Calculated properties

## half-Heusler ScAuSn
DFT-PBEsol results
atomic volume: 22 Å3/atom
experimental value: volume = 22.04 Å³/atom (diffraction)

## Tl3TaS4 (I-43m)
MACE-MPA-0 (machine-learned potential) results
atomic volume: 29 Å3/atom
experimental value: volume = 28.20 Å³/atom (diffraction)